DFT results

CuCa2O2Cl2 [I4/mmm, #139] by DFT-r2SCAN → volume per atom 16 Å³ per atom [expt.: volume 15.99 Å³/atom (diffraction)]
Cu5Mg2 [I4/mmm, #139], biaxially strained by +3% in the (001) plane by DFT-PBE → volume per atom 14 Å³ per atom